ZnSiN₂(11-20) (R3m), thickness t = 6.2 Å by PW91 (remark: doubtful: it includes the strain energy of another functional's geometry) -> surface energy 1.24 J/m²
Li₃Cl₂I(100) (I4/mmm), thickness t = 9.7 Å by LDA (remark: doubtful: the cell's symmetry or starting geometry may have kept it from a lower structure) -> electron affinity 2.20 eV
BaSrGaVO₆ (F-43m) by PBEsol+U -> mean electron mass 1.62 electron masses
CsCl-type PdCu(110), thickness t = 6.3 Å by LDA -> work function 5.46 eV
hexagonal CsMgCl₃(11-20) (P6₃/mmc), thickness t = 14.9 Å by AM05 -> electron affinity 1.53 eV
Al₅P₂As₃(11-20) (R3m), thickness t = 6.0 Å by PBE+D4 (remark: doubtful: it includes the strain energy of another functional's geometry) -> surface energy 1.05 J/m²
MgCdZnTe₃ (P3m1) by GGA-PBE (remark: without LO-TO splitting) -> top optical phonon 256 cm⁻¹
Ti2Ga, (10-10) film, about 8 Å thick by GGA-PBEsol -> computed band gap 0.00 eV
fluorite-type CoSi₂(110) (Fm-3m), thickness t = 9.4 Å by GGA-PBE -> work function 4.89 eV [experimental value: CoSi2 (Fm-3m): work function 4.55 eV (polycrystal)]
BaS₃ (P-42₁m) by SevenNet-0 (machine-learned potential) -> volume 25.9 Å³ per atom [experimental value: BaS3 (P21212): volume 24.16 Å³/atom (diffraction)]
HfZrGeSiO8 (I-4) by HSE06@PBE -> computed band gap 6.12 eV
GeSi₃(010) (Imm2), slab thickness 12.8 Å, H-passivated by HSE06@PBE -> electron affinity 3.59 eV
C54 TiSi₂(100) (Fddd), thickness t = 5.9 Å by GGA-PBE -> work function 3.77 eV [experimental value: TiSi2 (Fddd): work function 3.95 eV]
Cd₂AsCl(11-20) (P3m1), thickness t = 8.8 Å by PBE+D3 -> electron affinity 4.38 eV
C (Fd-3m) by HSE06@PBE -> computed smallest direct gap 6.925 eV [experimental value: smallest direct gap 7.5 eV (diamond, approximate)]
Zr₆FeTe₂ (P-62m) by MACE-MPA-0 (machine-learned potential) -> energy of formation -0.54 eV per atom
HfZr₂TiSi₄ (Pm), niobium dopant on a titanium site, 1 out of 4 by r²SCAN -> substitution energy 0.22 eV
Cr (Im-3m), (110) surface, 22.1 Å film by ADP (force field) -> surface energy 2.20 J/m² [experimental value: Cr (bcc, Im-3m): mean surface energy 2.32 J/m² (value for 0 K)]
Mo₃TlTe₃ (P6₃/m) by r²SCAN -> computed band gap 0.00 eV
PtAu(11-20) (P-6m2), thickness t = 5.6 Å by GGA-PBEsol (remark: doubtful) -> density of states within about 0.2 eV of the Fermi level 0.937 states/eV per atom
LaTe₃ (Cmcm) by LDA -> volume 31.2 Å³ per atom
Li₂VWO₄ (P-1) by LDA+U -> computed band gap 0.00 eV
AuTl₂ (I4/mcm) by RPBE+D3 -> density of states within about 0.4 eV of the Fermi level 0.425 states/eV per atom
TiCoCu2 (Pmmm) by MACE-MPA-0 (machine-learned potential) -> bulk modulus 133 GPa
In₄SbAs₃ (P-43m) by GGA-PBE -> bulk modulus 45 GPa
MoWN₂(11-20) (P-6m2), thickness t = 5.7 Å by rev-vdW-DF2 -> work function 4.68 eV
TaW(100) (Cmmm), thickness t = 8.1 Å by vdW-DF (remark: doubtful: it includes the strain energy of another functional's geometry) -> surface energy 3.36 J/m²
CuSe₂(100) (Pnnm), thickness t = 7.6 Å by r²SCAN -> density of states within about 0.2 eV of the Fermi level 0.624 states/eV per atom
AgNiAl(110) (I4mm), thickness t = 4.2 Å by GGA-PBE -> surface energy 1.19 J/m²
TaWSi₄(100) (C2/m), thickness t = 12.0 Å by GGA-PBEsol -> density of states within about 0.2 eV of the Fermi level 0.521 states/eV per atom
B1 ScN(001), thickness t = 15.8 Å by HSE03 -> computed band gap 0.76 eV [experimental value: bulk ScN (Fm-3m): band gap 0.9 eV]
CdHgSeTe (Pmm2), neutral Te-on-Hg antisite, 32-atom cell by GGA-PBEsol -> net spin moment of the cell 1.92 μB, largest spin moment on one atom 0.427 μB